DFT results

crystal  symmetry  case  theory  result  observed
CsAcSe2  P6_3/mmc  -  LDA (VWN)  calculated smallest direct gap 2.443 eV  -
GaAl5P6  P-4m2  at 1 GPa  evGW@r²SCAN  calculated smallest direct gap 2.484 eV  -
hexagonal Y2O3  P-3m1  [0001], [11-20] shear strain component = +5.4%  HSE06  calculated smallest direct gap 5.932 eV  unstrained Y2O3 (cubic, Ia-3): band gap 5.6 eV
MgY2ZrN4  I-42m  keeping the MgIn2ZrN4 lattice  HSE06  calculated smallest direct gap 3.256 eV  -
ScAs3Se6  R3m  -  HSE06+D3(BJ)  calculated smallest direct gap 0.958 eV  -
MgCN2  P63/mmc  -  B1WC  calculated smallest direct gap 5.309 eV  -
BiTaO4  C2  -  DD-r²SCANH  calculated smallest direct gap 4.574 eV; median photon energy of the optical transitions 8.073 eV  BiTaO4 (P-1): band gap 3.06 eV (powder, UV-vis diffuse reflectance)
CsKGeCl6  F-43m  -  r²SCAN  calculated smallest direct gap 2.524 eV  -
ordered InP0.25As0.5Sb0.25  P-4m2  -  HISS  calculated smallest direct gap 0.754 eV; m_h* (harmonic average over directions) 0.116 m₀  -
ilmenite LiNbO3  -  -  GGA-PBEsol  calculated smallest direct gap 3.971 eV  LiNbO3 (R3c): smallest direct gap 3.9 eV (single crystal, 298 K, direct transition)
Mg2Cd2SSe3  P3m1  +2% biaxial strain in the (11-20) plane, other dimensions held  WC  calculated smallest direct gap 1.047 eV  -
ScGa2AlN4  Cmmm  +1% biaxial strain in the (010) plane  GGA-PBEsol  calculated smallest direct gap 0.440 eV  -
Al3P2As  Imm2  -  HSE06  calculated smallest direct gap 2.297 eV  -
BaZrP2O8  C2/m  keeping the BaGeP2O8 lattice  M11  calculated smallest direct gap 11.86 eV  -
AsSeCl  C2/m  at a pressure of 3 GPa  DD-PBE0  calculated smallest direct gap 1.817 eV  -
Na4AuIBrCl  P2/m  +0.8% axial strain in the [001] direction  LDA  calculated smallest direct gap 2.321 eV  -
ordered FrBa0.5Sr0.5F3  Fm-3m  -1% (111) biaxial strain  HISS  calculated smallest direct gap 8.405 eV; strain energy per atom 0.685 meV per atom; average in-plane normal stress (+ tensile, − compressive) -0.466 GPa  -
SnMg3O4  P-4m2  -  HSE06  calculated smallest direct gap 0.784 eV  -
Li2HfCl6  R-3  -1% axial strain in the [11-20] direction  HSE06+D3  calculated smallest direct gap 5.705 eV; strain energy per atom 0.382 meV per atom; uniaxial stress (+ tensile, − compressive) -0.436 GPa  -
Cu2ZnSiS4  Pc  +1.2% biaxial strain in the (100) plane  LDA  calculated smallest direct gap 1.455 eV  unstrained Cu2ZnSiS4 (wurtz-stannite, Pmn21): smallest direct gap 3.39 eV (single crystal, E perpendicular to c, extrapolated to 0 K, piezoreflectance)
AgSnGaF6  P3  -1.5% (0001) biaxial strain  r²SCAN  calculated smallest direct gap 4.337 eV  -
Zn3SSe2  P3m1  -  M06-SX  calculated smallest direct gap 2.678 eV  -
ordered In0.2Al0.8As0.4Sb0.6  Cm  -  CAM-B3LYP  calculated smallest direct gap 4.346 eV  -
Sc2ZnSnO6  R3  -2% axial strain in the [0001] direction  LDA  calculated smallest direct gap 3.054 eV  -
Cs2AgRhF6  Fm-3m  keeping the Cs2KRhF6 lattice  HSE06  calculated smallest direct gap 3.445 eV  -
Al3BP3As  Pmm2  -1.5% (001) biaxial strain  DD-RSH-CAM  calculated smallest direct gap 1.597 eV  -
BeHg3S2Se2  Fmm2  -  HSE06  calculated smallest direct gap 1.037 eV  -
Cs2SrSnTe4  I-42m  -  r²SCAN  calculated smallest direct gap 1.713 eV  -
CaBiAsO6  P312  -  GGA-PBEsol  calculated smallest direct gap 1.910 eV  -
SrHfO3  Cmcm  +1.5% biaxial strain in the (001) plane  HSE06  calculated smallest direct gap 4.766 eV  SrHfO3 (Pnma): band gap 6.1 eV (film, spectroscopic ellipsometry)
BaGaSb  P3m1  -  HSE12s  calculated smallest direct gap 0.835 eV  -
Ga7NAs6  R3  on the lattice of Al7NAs6  HSE06  calculated smallest direct gap 1.192 eV  -